Relaxed structures from a DFT study of interstitial Ag in MgAl2O4 (Fd-3m)

They can include metastable forms and reference structures, such as a clean host or a free molecule. Learned potentials proposed many of the starting structures, and made any amorphous part.

A periodic cell (AgAl24Mg12O48, charge +1), relaxed in r2SCAN with forces of up to 0.23 eV/Å left:
85
Lattice="-8.0847 -4.0424 4.0424 -4.0424 4.0424 8.0847 -4.0424 8.0847 -4.0424" pbc="T T T"
Al -2.033 4.061 -2.023
Al -4.027 6.077 -2.05
O -6.039 6.176 -1.936
O -9.961 3.935 -0.104
O -4.145 6.18 -0.145
O -5.931 7.985 -0.124
Al -2.038 2.051 0.001
Al -8.038 3.988 0.044
Al -6 6.032 0.026
O -3.94 1.946 0.118
O -6.118 4.121 0.137
O -7.875 5.837 0.097
Mg -11.101 5.095 0.961
Mg -7.055 1.003 1.068
Mg -6.97 9.164 1.071
O -3.859 0.109 1.807
O -10.218 1.928 1.898
O -2.146 1.934 1.924
O -7.947 4.133 1.93
O -6.144 5.95 1.917
Al -1.971 0.049 1.978
Al -4.045 2.062 2.031
Al -6.046 4.04 2.049
Al -8.055 6.038 2.037
O -12.228 3.939 2.1
O -9.967 6.171 2.102
O -8.14 7.977 2.131
Mg -4.323 -1.874 2.17
O -8.239 -0.068 2.16
O -5.947 2.135 2.19
O -4.152 3.953 2.169
Mg -9.126 3.058 3.022
Mg -5.05 7.091 3.04
Ag -4.582 -0.25 3.793
O -10.062 -0.078 3.944
O -8.162 6.149 3.924
O -9.911 7.897 3.871
O -8.239 -1.863 3.963
O -4.152 2.17 3.991
O -5.968 3.953 3.969
Al -12.119 4.059 4.031
Al -10.074 6.029 4.018
Al -8.033 8.072 4.016
Al -8.209 0.055 4.087
Al -6.171 2.093 4.102
Al -4.067 4.07 4.081
O -6.157 8.221 4.144
O -7.975 10.002 4.135
O -8.087 1.998 4.224
O -10.226 4.16 4.158
O -12.006 5.979 4.151
O -6.457 0.255 4.29
Mg -10.937 8.975 4.884
Mg -11.14 1.041 5.082
Mg -7.077 5.059 5.089
O -12.024 4.169 5.946
O -10.206 5.979 5.938
O -7.991 8.216 5.923
O -6.229 1.944 6.044
O -3.947 4.182 5.989
Al -6.145 0.005 6.091
O -8.067 0.159 6.071
Al -8.134 2.037 6.11
Al -10.125 4.059 6.081
Al -12.093 6.082 6.057
O -10.028 2.153 6.227
O -8.213 3.94 6.208
O -13.975 6.231 6.19
O -5.974 6.207 6.183
O -12.202 8.116 6.153
Mg -9.15 -1.007 7.12
Mg -5.05 3.057 7.081
Mg -9.073 7.082 7.064
O -10.004 3.954 7.985
O -12.191 6.18 7.962
Al -10.182 2.044 8.094
O -8.21 2.139 8.127
Al -8.085 4.106 8.053
Al -14.126 6.081 8.097
O -10.251 0.127 8.227
O -12.051 1.936 8.226
O -6.158 4.193 8.164
O -10.24 1.918 10.007
Al -10.153 0.011 10.125
Al -12.131 2.072 10.149

A periodic cell (AgAl24Mg12O48, charge +3, atomic moments summing to 1.9 μB), relaxed in r2SCAN with forces of up to 0.12 eV/Å left:
85
Lattice="-8.0847 -4.0424 4.0424 -4.0424 4.0424 8.0847 -4.0424 8.0847 -4.0424" pbc="T T T"
Al -4.035 6.087 -2.041
O -6.019 6.182 -1.963
O -5.964 7.934 -0.166
O -9.961 3.933 -0.103
O -4.146 6.188 -0.139
Al -2.06 2.083 0.023
Al -8.065 3.979 0.02
Al -5.984 6.02 0.011
O -3.988 1.939 0.127
O -6.176 4.16 0.106
O -7.942 5.98 0.089
Mg -7.057 0.995 1.044
Mg -11.079 5.082 0.979
Mg -7.698 9.901 1.832
O -10.235 1.935 1.889
O -2.185 1.944 1.932
O -7.973 4.14 1.901
O -6.18 5.948 1.902
Al -10.109 0.023 2.038
O -3.954 0.118 1.953
Al -1.968 0.062 1.997
Al -4.072 2.101 1.986
Al -6.071 4.051 2.029
O -12.239 3.942 2.092
Al -8.07 6 2.071
O -9.958 6.156 2.126
Al -10.175 8.038 2.059
O -8.189 7.982 2.104
Mg -4.444 -1.801 2.226
O -8.218 -0.078 2.164
O -5.963 2.153 2.155
O -4.169 3.96 2.157
Mg -9.104 3.019 3.032
Mg -5.085 7.106 3.012
O -10.024 -0.082 3.947
O -8.155 6.161 3.93
O -9.908 7.906 3.89
O -8.231 -1.906 3.956
Ag -4.05 0.008 4.05
Al -6.159 2.08 4.046
O -4.201 2.121 3.968
O -5.966 3.94 3.952
Al -12.106 4.06 4.043
Al -4.077 4.121 4.038
Al -10.083 6.018 4.035
O -7.976 9.998 4.006
Al -8.121 -0.002 4.057
O -11.996 5.963 4.144
Al -8.04 8.04 4.092
O -6.179 0.166 4.223
O -7.997 1.912 4.197
O -10.203 4.14 4.153
O -6.173 8.212 4.165
Mg -10.971 8.968 4.929
Mg -11.124 1.039 5.068
Mg -7.073 5.054 5.082
O -12.01 4.136 5.935
O -10.211 5.958 5.938
O -7.999 8.236 5.943
O -7.988 0.117 6.007
O -6.123 1.918 6.02
O -3.956 3.998 5.964
Al -12.116 6.027 6.044
Al -8.108 2.014 6.099
Al -10.119 4.035 6.063
O -9.992 2.123 6.211
O -8.186 3.907 6.199
O -13.965 6.217 6.185
O -5.974 6.184 6.204
O -12.229 8.145 6.178
Mg -9.149 -1.025 7.12
Mg -9.112 7.088 7.059
Mg -5.214 3.174 7.213
O -10.012 3.931 7.977
Al -8.145 4.103 8.05
O -12.188 6.17 7.954
Al -10.19 2.027 8.073
O -8.209 2.145 8.137
Al -14.08 6.073 8.111
O -10.266 0.125 8.203
O -12.082 1.93 8.231
O -6.277 4.237 8.252
O -10.305 1.883 9.999
Al -10.114 0.008 10.113
Al -12.154 2.073 10.14

A periodic cell (AgAl24Mg12O48, charge -1), relaxed in r2SCAN with forces of up to 0.21 eV/Å left:
85
Lattice="-8.0847 -4.0424 4.0424 -4.0424 4.0424 8.0847 -4.0424 8.0847 -4.0424" pbc="T T T"
Al -4.034 6.046 -2.091
O -5.92 6.114 -1.996
O -5.854 7.853 -0.265
O -4.096 6.141 -0.189
Al -2.083 1.929 -0.079
Al -5.997 5.994 -0.05
O -9.94 4.018 -0.043
Al -8.038 4.079 0.026
O -3.976 1.872 0.109
O -6.131 4.096 0.087
O -7.903 5.961 0.137
Mg -11.143 5.135 0.974
Mg -7.124 1.018 1.099
Mg -6.245 9.017 1.092
O -2.041 1.794 1.733
Al -2.001 -0.07 1.913
O -3.929 0.075 1.911
O -10.233 1.948 1.922
O -7.908 4.148 1.945
O -5.981 5.781 1.86
O -12.189 3.905 2.036
Al -5.977 3.964 2.026
Al -7.939 6.061 2.036
Al -3.921 1.966 2.071
O -4.105 3.861 2.146
O -9.968 6.223 2.117
O -8.294 -0.109 2.152
O -5.915 2.071 2.222
O -7.332 7.768 2.292
Mg -9.167 3.111 2.99
Mg -5.156 7.066 3.043
Mg -5.083 -0.927 3.156
O -3.23 2.274 3.79
O -8.312 -1.962 3.892
O -10.147 -0.156 3.902
Al -12.087 4.014 3.924
O -8.202 6.138 3.945
O -9.981 7.988 3.864
O -5.908 3.843 3.973
Al -10.107 6.096 4.014
Al -7.972 8.081 3.993
Al -8.321 -0.05 4.053
O -6.557 -0.009 4.117
Al -6.361 1.997 4.082
Al -3.934 3.996 4.08
O -10.266 4.198 4.14
O -12.096 5.98 4.131
O -7.936 9.991 4.105
O -8.212 1.92 4.155
O -6.044 8.27 4.261
Mg -11.154 9.142 4.954
Mg -11.182 0.999 5.06
Ag -4.473 1.006 5.08
Mg -7.104 4.968 5.051
O -12.167 4.225 5.907
O -10.258 5.994 5.923
O -7.98 8.182 5.895
O -8.262 0.084 5.992
O -3.915 4.161 5.981
Al -6.397 0.002 6.066
Al -8.349 2.044 6.098
O -6.586 1.989 6.072
Al -10.225 4.096 6.075
O -6.026 6.142 6.136
Al -12.081 6.194 6.1
Al -6.099 8.087 6.064
O -10.182 2.204 6.196
O -8.36 3.984 6.163
O -12.178 8.075 6.204
O -13.933 6.343 6.287
Mg -5.096 2.932 6.965
Mg -9.067 7.052 7.034
Mg -9.396 -1.076 7.141
O -8.339 2.197 8.006
O -10.109 3.996 7.982
O -12.177 6.237 8.022
Al -8.158 4.045 8.078
O -6.242 4.055 8.095
Al -14.101 6.122 8.133
O -12.075 1.919 8.225
Al -10.196 2.116 8.162
O -10.132 0.303 8.292
Al -12.186 2.026 10.115
O -10.271 2.014 10.085
Al -10.076 0.118 10.167

A periodic cell (AgAl24Mg12O48, atomic moments summing to 0.7 μB), relaxed in r2SCAN with forces of up to 0.22 eV/Å left:
85
Lattice="-8.0847 -4.0424 4.0424 -4.0424 4.0424 8.0847 -4.0424 8.0847 -4.0424" pbc="T T T"
Al -4.03 6.035 -2.095
O -5.918 6.115 -1.995
O -5.858 7.861 -0.265
O -4.098 6.138 -0.19
Al -2.064 1.943 -0.082
O -9.938 3.991 -0.063
Al -6.001 5.999 -0.057
Al -8.037 4.064 0.014
O -3.965 1.874 0.093
O -6.128 4.106 0.088
O -7.912 5.957 0.129
Mg -11.132 5.101 0.963
Mg -7.098 1.012 1.061
Mg -6.287 8.95 1.138
O -2.045 1.809 1.741
Al -1.999 -0.065 1.915
O -3.929 0.079 1.903
O -10.226 1.919 1.896
O -7.909 4.137 1.936
O -6.018 5.831 1.873
Al -3.929 1.979 2.029
O -12.188 3.896 2.034
Al -5.974 3.995 2.001
Al -7.959 6.04 2.032
O -8.256 -0.114 2.134
O -4.107 3.883 2.124
O -9.971 6.215 2.101
O -5.912 2.081 2.204
O -7.516 7.798 2.256
Mg -9.176 3.094 2.967
Mg -5.065 -0.978 3.099
Mg -5.072 7.041 3.051
O -3.342 2.255 3.786
O -9.98 7.981 3.847
O -8.273 -1.952 3.888
O -10.11 -0.162 3.883
Al -12.083 4.009 3.923
O -8.202 6.126 3.938
Al -8.278 -0.055 4.026
Al -6.402 2.051 4.008
O -5.905 3.847 3.955
Al -10.098 6.073 4.016
Al -7.988 8.06 4.007
O -6.469 0.02 4.123
O -8.2 1.91 4.139
Al -3.929 4.012 4.056
O -10.254 4.181 4.132
O -12.066 5.973 4.117
O -7.94 9.972 4.089
O -6.061 8.228 4.209
Mg -11.148 0.994 5.033
Ag -4.523 1.026 5.041
Mg -7.087 4.985 5.044
Mg -11.137 9.121 4.969
O -12.15 4.209 5.895
O -10.241 5.974 5.918
O -7.973 8.169 5.89
O -8.24 0.082 5.969
O -6.49 1.952 6.016
O -3.91 4.14 5.964
Al -6.081 8.073 6.039
Al -6.429 -0.057 6.09
Al -8.299 2.04 6.086
O -8.313 3.957 6.147
Al -10.191 4.074 6.061
O -5.99 6.139 6.127
Al -12.074 6.167 6.083
O -10.143 2.184 6.184
O -12.175 8.05 6.195
O -13.933 6.316 6.261
Mg -5.081 2.968 7.004
Mg -9.068 7.053 7.032
Mg -9.361 -1.092 7.132
O -8.289 2.173 7.981
O -10.074 3.973 7.968
O -12.176 6.217 8.003
Al -10.158 2.087 8.137
Al -8.137 4.04 8.067
O -6.228 4.071 8.102
Al -14.1 6.099 8.111
O -12.041 1.898 8.217
O -10.124 0.264 8.265
Al -10.069 0.088 10.147
Al -12.159 2.011 10.103
O -10.251 1.981 10.057

A periodic cell (AgAl24Mg12O48, charge +2, atomic moments summing to 0.9 μB), relaxed in r2SCAN with forces of up to 0.12 eV/Å left:
85
Lattice="-8.0847 -4.0424 4.0424 -4.0424 4.0424 8.0847 -4.0424 8.0847 -4.0424" pbc="T T T"
Al -2.042 4.057 -2.019
Al -4.04 6.077 -2.047
O -6.066 6.186 -1.926
O -9.96 3.938 -0.086
O -4.168 6.2 -0.14
O -6.02 7.987 -0.119
Al -2.05 2.052 0.006
Al -8.043 3.977 0.048
Al -6.013 6.014 0.028
O -3.954 1.93 0.131
O -6.125 4.122 0.14
O -7.91 5.836 0.097
Mg -11.111 5.082 0.974
Mg -7.045 1 1.069
Mg -6.927 9.258 1.113
O -3.946 0.108 1.866
O -10.232 1.923 1.907
O -2.166 1.924 1.932
O -7.95 4.125 1.938
O -6.16 5.958 1.914
Al -1.986 0.045 1.989
Al -4.052 2.098 2.029
Al -6.048 4.049 2.05
Al -8.063 6.008 2.039
O -8.168 7.986 2.049
O -12.254 3.942 2.117
O -9.968 6.169 2.096
Mg -4.34 -1.896 2.182
O -8.238 -0.074 2.154
O -5.942 2.144 2.193
O -4.153 3.97 2.169
Mg -9.114 3.032 3.028
Mg -5.05 7.089 3.038
Ag -4.43 -0.182 3.871
O -10.058 -0.082 3.945
O -8.156 6.169 3.909
O -9.899 7.896 3.856
O -8.242 -1.875 3.965
O -4.145 2.185 3.997
O -5.964 3.968 3.968
Al -12.117 4.065 4.033
Al -10.073 6.022 4.011
Al -8.036 8.077 4.029
Al -8.188 0.031 4.055
Al -6.138 2.119 4.097
O -10.221 4.15 4.15
Al -4.061 4.088 4.084
O -12.012 5.978 4.145
O -6.171 8.224 4.133
O -7.984 10 4.129
O -6.344 0.225 4.223
O -8.037 1.951 4.203
Mg -10.926 8.968 4.889
Mg -11.145 1.049 5.069
Mg -7.083 5.069 5.083
O -12.033 4.17 5.933
O -10.198 5.972 5.925
O -8.004 8.218 5.93
O -8.019 0.132 6.008
O -6.218 1.924 6.025
O -3.948 4.181 5.995
Al -6.132 -0.006 6.089
Al -8.122 2.03 6.098
Al -10.125 4.049 6.068
Al -12.077 6.091 6.065
O -10.011 2.138 6.212
O -8.208 3.928 6.192
O -5.983 6.202 6.192
O -13.942 6.261 6.224
O -12.194 8.116 6.159
Mg -9.141 -0.997 7.098
Mg -5.071 3.066 7.088
Mg -9.081 7.074 7.067
O -10.011 3.946 7.97
Al -8.116 4.095 8.045
O -12.182 6.172 7.973
Al -10.179 2.038 8.089
O -8.208 2.13 8.12
Al -14.119 6.087 8.113
O -10.241 0.126 8.229
O -12.049 1.94 8.227
O -6.207 4.177 8.199
O -10.25 1.932 10.017
Al -10.149 0.026 10.14
Al -12.141 2.065 10.146

A periodic cell (AgAl24Mg12O48, charge +5), relaxed in r2SCAN with forces of up to 0.13 eV/Å left:
85
Lattice="-8.0847 -4.0424 4.0424 -4.0424 4.0424 8.0847 -4.0424 8.0847 -4.0424" pbc="T T T"
Al -4.042 6.095 -2.029
O -6.02 6.196 -1.944
O -6.072 7.946 -0.15
O -9.955 3.928 -0.098
O -4.168 6.232 -0.121
Al -2.075 2.077 0.027
Al -8.074 3.908 0.016
Al -5.983 6.015 0.016
O -4.01 1.909 0.139
O -6.208 4.177 0.099
O -7.954 6.096 0.084
Mg -11.077 5.082 0.985
Mg -7.05 0.973 1.052
O -10.25 1.938 1.895
O -2.198 1.939 1.935
O -7.977 4.145 1.88
O -6.186 5.946 1.901
Mg -7.705 9.942 1.872
Al -1.967 0.067 1.995
Al -4.073 2.117 1.972
Al -6.071 4.051 2.028
O -8.185 7.992 1.992
Al -10.121 0.025 2.052
O -3.957 0.109 2.066
O -12.259 3.96 2.13
Al -8.07 5.983 2.085
O -9.945 6.161 2.123
Al -10.176 8.033 2.062
Mg -4.437 -1.842 2.185
O -8.227 -0.073 2.186
O -5.957 2.155 2.156
O -4.166 3.955 2.177
Mg -9.089 3.002 3.022
Mg -5.093 7.128 3.005
O -8.133 6.191 3.919
O -9.869 7.923 3.868
O -8.242 -1.909 3.962
O -10.062 -0.087 3.957
Ag -4.05 0.007 4.05
O -4.189 2.004 3.973
Al -6.16 2.086 4.041
O -5.934 3.924 3.957
Al -12.032 4.074 4.04
Al -4.069 4.193 4.04
Al -10.068 6.024 4.031
O -7.989 9.992 4.003
Al -8.195 -0.016 4.059
O -10.166 4.145 4.143
O -11.985 5.967 4.138
O -6.071 0.154 4.207
O -7.975 1.868 4.179
Al -8.034 8.047 4.164
O -6.191 8.212 4.174
Mg -10.942 8.962 4.935
Mg -11.139 1.056 5.078
Mg -7.056 5.063 5.068
O -3.961 3.976 5.945
O -12 4.131 5.914
O -10.206 5.962 5.926
O -7.968 0.098 5.97
O -6.122 1.904 6.001
Al -10.106 4.034 6.048
Al -12.116 6.009 6.039
O -8.014 8.246 5.982
Al -8.101 2.005 6.086
O -9.977 2.12 6.205
O -8.171 3.897 6.161
O -13.959 6.217 6.184
O -5.979 6.181 6.216
O -12.223 8.167 6.196
Mg -9.15 -1.024 7.114
Mg -9.128 7.078 7.074
Mg -5.242 3.181 7.206
O -9.994 3.931 7.969
Al -8.15 4.095 7.979
O -12.187 6.135 7.952
Al -10.187 2.037 8.07
O -8.196 2.151 8.139
Al -14.083 6.064 8.115
O -10.272 0.13 8.198
O -12.083 1.966 8.232
O -6.315 4.22 8.274
O -10.31 1.884 10
Al -10.113 0.008 10.113
Al -12.153 2.092 10.145

A periodic cell (AgAl24Mg12O48, charge +4, atomic moments summing to 0.9 μB), relaxed in r2SCAN with forces of up to 0.15 eV/Å left:
85
Lattice="-8.0847 -4.0424 4.0424 -4.0424 4.0424 8.0847 -4.0424 8.0847 -4.0424" pbc="T T T"
Al -4.048 6.088 -2.035
O -6.027 6.185 -1.953
O -6.081 7.93 -0.155
O -9.966 3.925 -0.1
O -4.176 6.224 -0.128
Al -2.07 2.08 0.029
Al -8.072 3.956 0.021
Al -6.002 5.997 0.014
O -3.998 1.921 0.141
O -6.182 4.15 0.107
O -7.952 5.959 0.089
Mg -7.052 0.989 1.05
Mg -11.083 5.077 0.986
Mg -7.708 9.933 1.837
O -10.251 1.935 1.896
O -2.191 1.944 1.936
O -7.972 4.127 1.902
O -6.188 5.946 1.899
Al -10.117 0.022 2.044
O -3.959 0.115 2.028
Al -1.98 0.065 1.996
Al -4.07 2.124 1.991
Al -6.071 4.051 2.029
O -8.183 7.985 2.029
O -12.266 3.954 2.125
Al -8.073 5.975 2.066
O -9.952 6.156 2.121
Al -10.163 8.035 2.06
Mg -4.434 -1.833 2.22
O -8.219 -0.077 2.178
O -5.954 2.155 2.158
O -4.171 3.973 2.156
Mg -9.088 2.997 3.029
Mg -5.091 7.112 3.007
O -8.144 6.179 3.917
O -9.886 7.916 3.874
O -8.234 -1.901 3.961
O -10.05 -0.079 3.955
Al -6.141 2.104 4.043
O -4.19 2.142 3.968
O -5.96 3.95 3.95
Al -12.055 4.067 4.044
Al -4.07 4.145 4.037
Al -10.073 6.02 4.028
O -7.985 9.992 4.003
Al -8.173 -0.009 4.056
Ag -4.051 0.008 4.05
O -10.178 4.137 4.145
O -11.994 5.96 4.139
Al -8.036 8.043 4.127
O -6.062 0.171 4.212
O -7.967 1.876 4.186
O -6.182 8.212 4.171
Mg -10.958 8.96 4.929
Mg -11.139 1.06 5.071
Mg -7.067 5.067 5.075
O -12.008 4.135 5.922
O -10.207 5.958 5.927
O -7.962 0.104 5.975
O -6.115 1.915 6.01
O -3.958 4.003 5.966
Al -12.119 6.027 6.044
O -8.009 8.239 5.964
Al -8.095 2.012 6.093
Al -10.111 4.036 6.056
O -9.977 2.123 6.204
O -8.176 3.904 6.179
O -13.968 6.214 6.182
O -5.977 6.185 6.215
O -12.226 8.14 6.176
Mg -9.145 -1.02 7.114
Mg -9.118 7.074 7.068
Mg -5.227 3.182 7.213
O -10.003 3.931 7.972
Al -8.15 4.099 8.015
O -12.19 6.156 7.955
Al -10.188 2.03 8.074
O -8.2 2.15 8.139
Al -14.082 6.07 8.111
O -10.261 0.133 8.2
O -12.08 1.945 8.23
O -6.299 4.226 8.268
O -10.301 1.887 10.002
Al -10.113 0.008 10.113
Al -12.15 2.073 10.14

A periodic cell (AgAl24Mg12O48, charge +3, atomic moments summing to 1.9 μB), relaxed in r2SCAN with forces of up to 0.15 eV/Å left:
85
Lattice="-8.0847 -4.0424 4.0424 -4.0424 4.0424 8.0847 -4.0424 8.0847 -4.0424" pbc="T T T"
Al -6.045 7.943 -1.992
Al -4.06 5.975 -1.943
O -5.946 6.07 -1.866
O -9.985 3.835 -0.073
O -4.151 6.07 -0.053
O -5.933 7.844 -0.086
Al -8.079 3.97 0.05
Al -2.013 1.996 0.124
O -7.988 5.867 0.149
Al -6.076 5.984 0.053
O -3.914 1.885 0.187
O -6.187 4.076 0.166
Mg -6.291 9.636 0.259
Mg -11.159 4.928 1.009
Mg -7.068 0.95 1.059
O -3.937 0.074 1.978
O -10.236 1.818 1.968
Al -4.067 1.973 2.035
O -7.985 4.075 1.963
O -6.201 5.876 1.976
Al -8.112 5.978 2.01
Al -10.163 7.973 2.032
O -2.13 1.872 2.125
Al -6.084 3.998 2.051
O -10.063 6.104 2.125
Ag -8.087 9.988 2.136
O -8.221 -0.164 2.165
O -5.951 2.094 2.185
O -12.227 3.828 2.181
O -4.166 3.881 2.19
O -8.277 7.92 2.199
Mg -5.067 7.034 3.038
Mg -5.027 -1.045 3.114
Mg -9.137 2.981 3.057
O -8.291 6.141 3.884
O -10.079 7.896 3.943
O -8.2 -1.946 3.984
O -10.002 -0.186 3.977
Al -6.121 1.963 4.022
O -4.141 2.11 4.015
Al -4.036 4.07 4.025
Al -10.168 6.003 4.039
Al -8.088 -0.029 4.051
Al -12.109 3.904 4.083
O -5.946 3.888 4.073
Al -8.131 7.967 4.132
O -6.185 0.088 4.172
O -7.986 1.896 4.183
O -10.228 4.111 4.19
O -12.16 5.878 4.198
O -6.184 8.079 4.218
O -7.931 9.857 4.202
Mg -7.191 5.13 4.936
Mg -11.115 0.947 5.1
Mg -11.114 9.054 5.085
O -7.953 0.143 5.931
O -6.151 1.897 5.97
O -12.007 4.103 5.992
O -3.925 4.083 5.987
O -10.202 5.901 5.959
O -7.986 8.087 5.998
Al -8.133 1.993 6.087
Al -10.117 4.006 6.097
Al -12.062 5.995 6.132
Al -6.086 8.001 6.11
Al -14.082 8.096 6.141
O -9.991 2.106 6.208
O -8.049 3.896 6.226
O -5.942 5.971 6.229
O -14.061 6.119 6.202
O -12.227 7.889 6.208
Mg -5.829 3.799 6.499
Mg -8.961 -0.912 7.032
Mg -9.114 7.011 7.139
O -8.204 2.085 8.003
O -9.972 3.913 7.994
O -12.231 6.087 8.007
Al -10.091 2.002 8.127
O -10.207 -0.01 8.247
O -11.991 1.875 8.242
Al -8.103 4.007 8.188
Al -14.093 5.964 8.197
O -6.182 4.147 8.309
O -10.206 1.87 10.04
Al -12.094 2.027 10.159

A periodic cell (AgAl24Mg12O48, charge -1), relaxed in r2SCAN with forces of up to 0.21 eV/Å left:
85
Lattice="-8.0847 -4.0424 4.0424 -4.0424 4.0424 8.0847 -4.0424 8.0847 -4.0424" pbc="T T T"
Al -4.051 6.148 -1.972
O -5.917 6.324 -1.812
Al -2.033 2.028 -0.052
O -4.164 6.271 -0.057
O -10.104 3.973 -0.034
Al -8.189 4.076 0.045
O -6.229 4.225 0.038
Al -6.084 6.178 0.05
O -5.987 8.088 -0.032
O -3.928 1.959 0.072
O -8.01 5.996 0.089
Mg -7.122 1.058 1.014
Mg -11.21 5.241 1.042
Mg -7.269 9.199 1.038
O -2.068 2.013 1.837
O -10.242 1.972 1.944
Al -3.97 2.141 1.938
O -7.964 4.164 1.912
O -6.184 5.964 1.916
O -8.256 -0.105 2.049
Al -10.134 0.046 2.033
O -3.865 0.319 1.989
O -5.935 2.201 2.018
O -4.173 4.028 2.034
Al -6.056 4.071 1.957
Al -2.009 0.126 2.061
Al -8.05 6.034 2.104
O -12.233 4.034 2.184
O -9.892 6.123 2.204
O -8.154 7.873 2.2
Mg -4.964 -1.091 2.714
Mg -9.136 3.108 3.009
Mg -5.124 7.117 3.057
O -4.031 2.251 3.738
O -8.292 -2.02 3.754
O -6.117 0.066 3.81
O -9.966 -0.071 3.914
Al -8.05 -0.109 3.894
Al -5.944 2.008 3.876
O -5.968 3.935 3.865
Al -4.041 4.074 3.975
O -8.174 6.143 4.014
O -7.942 1.907 4.077
Al -12.169 4.12 4.088
Al -10.1 6.081 4.143
Al -8.106 8.086 4.137
O -10.229 4.172 4.233
O -12.022 6.004 4.206
O -6.224 8.238 4.186
O -8.03 10.015 4.209
O -9.908 7.889 4.452
Mg -11.115 1.061 5
Mg -7.06 5.013 5.063
O -7.762 -0.523 5.603
Al -5.9 -0.154 5.621
O -5.515 1.717 5.584
Mg -11.121 9.106 5.561
Al -8.325 2.261 5.796
O -4.041 4.108 5.874
O -12.099 4.2 6.001
O -10.305 5.945 6.08
Al -12.223 6.091 6.112
O -6.034 6.214 6.12
O -7.942 8.276 6.068
O -10.085 2.204 6.206
O -8.274 4.015 6.219
Al -10.219 4.116 6.166
O -14.144 6.193 6.218
O -12.388 7.951 6.268
Mg -9.03 -0.929 7.04
Mg -5.125 2.972 7.04
Mg -9.115 7.107 7.055
Ag -7.076 1.036 7.294
O -10.056 3.965 8.019
O -12.329 6.205 8.03
Al -14.229 6.112 8.122
O -10.226 0.152 8.185
O -12.07 1.923 8.155
Al -10.123 2.04 8.206
Al -8.099 4.061 8.203
O -6.202 4.166 8.189
O -8.402 2.342 8.813
Al -12.242 1.973 10.033
Al -10.235 0.004 10.144
O -10.423 1.856 10.075

A periodic cell (AgAl24Mg12O48, charge +2, atomic moments summing to 0.9 μB), relaxed in r2SCAN with forces of up to 0.23 eV/Å left:
85
Lattice="-8.0847 -4.0424 4.0424 -4.0424 4.0424 8.0847 -4.0424 8.0847 -4.0424" pbc="T T T"
Al -4.079 6.027 -2.11
Al -6.069 8.034 -2.02
O -5.968 6.112 -1.923
Mg -4.166 4.009 -0.159
O -10.047 3.86 -0.146
Al -8.132 3.959 -0.061
O -4.152 6.002 -0.108
O -5.983 7.882 -0.124
Al -1.949 1.976 0.03
Al -6.152 6.028 -0.035
O -6.161 4.076 0.076
O -8.014 5.867 0.058
O -3.81 1.961 0.252
Mg -7.126 1.005 1.028
Mg -11.165 4.983 0.965
Mg -7.129 9.024 0.967
O -8.009 4.071 1.848
O -3.934 0.08 1.933
O -10.261 1.844 1.856
O -2.11 1.86 1.941
O -6.229 5.886 1.866
O -4.148 3.949 2.021
Al -6.128 4.004 2.022
Al -8.135 5.994 1.971
O -10.044 6.118 2.04
O -8.241 -0.109 2.147
Al -4.021 1.974 2.103
O -5.945 2.116 2.124
O -12.257 3.84 2.105
O -8.236 7.9 2.084
Mg -5.083 -1.039 3.038
Mg -9.129 2.965 2.964
Mg -5.127 7.007 3.004
O -8.204 -1.889 3.94
O -4.158 2.153 3.931
O -5.952 3.938 3.898
Al -10.205 5.988 3.872
O -8.278 6.089 3.888
O -10.055 7.902 3.864
O -10.123 -0.092 3.954
Al -8.096 0.017 4.039
Al -6.083 2.021 4.034
Al -12.176 3.948 3.996
Al -4.06 4.059 4.044
O -12.141 5.831 4.033
Al -8.15 7.997 4.006
O -6.193 0.12 4.129
O -10.276 4.031 4.088
O -6.237 8.117 4.122
O -8.031 9.909 4.114
O -8.005 1.923 4.156
Mg -7.08 5.055 5.022
Mg -11.114 8.997 5.063
Mg -10.935 1.154 5.263
O -10.523 5.852 5.662
O -8.012 0.124 5.933
O -6.183 1.907 5.934
O -12.088 4.024 5.894
O -3.964 4.162 5.945
Al -6.087 -0.027 6.02
Al -10.187 3.956 5.98
Al -12.311 5.982 5.962
Al -6.072 8.043 6.002
O -8.01 8.12 5.96
Al -8.04 2.03 6.088
O -14.139 6.119 6.128
O -12.313 7.901 6.121
O -8.212 3.999 6.204
O -5.972 6.158 6.194
O -9.9 2.188 6.278
Ag -9.299 6.24 7.031
Mg -9.118 -1.003 7.059
Mg -5.056 3.004 7.051
O -12.284 6.09 7.898
O -8.167 2.117 8.013
O -9.98 3.998 7.974
Al -14.206 5.995 8.036
Al -10.09 2.027 8.139
Al -8.043 3.959 8.136
O -10.247 0.122 8.164
O -12.021 1.924 8.175
O -6.165 4.125 8.199
O -10.247 1.909 9.996
Al -10.157 -0.026 10.087
Al -12.149 2.018 10.1
